Computed values

[r2SCAN] B2 LuAu in Pm-3m: calculated VBM–CBM gap = 0.00 eV [experimental value: band gap = 0 eV (CsCl type, a metal, no gap)]
[PBEsol] T1-phase NaNbO3 in Cmcm, -1.5% biaxial strain in the (001) plane: first-shell Nb bond distance (max.) = 1.986 angstrom, strain perpendicular to the (001) plane = 0.728 %
[PBEsol] MnFe2Co in Immm: mean atomic volume = 10.8 Å3/atom
[PBEsol] Ru2PtNi in P4/mmm: a-axis lattice constant = 3.706 angstrom, c = 3.817 angstrom, density = 14.44 g/cm³, average distance from each atom to its closest neighbor = 2.621 angstrom, minimum distance from Pt to its nearest neighbors = 2.621 angstrom, first-shell Pt bond distance (max.) = 2.660 angstrom
[PBEsol] In3Ga in Cmmm, at 1 GPa: lowest q = 0 optical phonon frequency ν_opt (minus sign if imaginary) = 33.76 1/cm
[LDA] Fe2CoPd in No. 10: N(E) within ~0.2 eV of EF = 1.061 states/eV per atom, average Fermi velocity = 2.582 10⁵ m/s, spin polarization near the Fermi level = -68.66 %, largest local spin magnetic moment μ_spin = 2.637 μ_B
[PET-MAD-S 1.6 (machine-learned potential)] rock-salt VC in Fm-3m, +0.8% biaxial strain in the (001) plane: strain energy per atom = 2.086 meV per atom, half-trace of the in-plane stress tensor (compression negative) = 4.661 GPa
[LDA] manganese bromide in No. 12: mean atomic volume = 24.5 Å3/atom
[PBEsol] Pb5C3Ge2 in No. 160, at 2.5 GPa: calculated VBM–CBM gap = 0.00 eV
[HSE06@PBE] PbP, isolated sheet: E_vac − E_CBM = 4.53 eV
[HSE06@PBE] lead metastannate in No. 38: calculated VBM–CBM gap = 2.08 eV [experimental value: PbSnO3 (Fd-3m): band gap = 2.8 eV (powder, UV-vis diffuse reflectance)]
[PBEsol] cerium dioxide in No. 136: mean atomic volume = 15.5 Å3/atom [experimental value: CeO2 (Fm-3m): volume = 13.19 Å³/atom (295 K, diffraction)]
[PBE] vacancy-ordered double perovskite rubidium hexabromostannate in No. 225, biaxially strained by +0.5% in the (110) plane (remark: doubtful): directional harmonic mean hole mass ⟨1/mh*⟩⁻¹ = 1.345 m_0
[r2SCAN] ordered AlAs0.5Sb0.5 in No. 156, biaxially strained by -1% in the (0001) plane: mean atomic volume = 25.7 Å3/atom
[GFN1-xTB (tight binding)] CSi4 in R-3m: mean atomic volume = 17.5 Å3/atom
[HSE06] NiHgF3 in No. 221, ferromagnetic (111) planes stacked antiferromagnetically: net magnetization = 0.00 μ_B/atom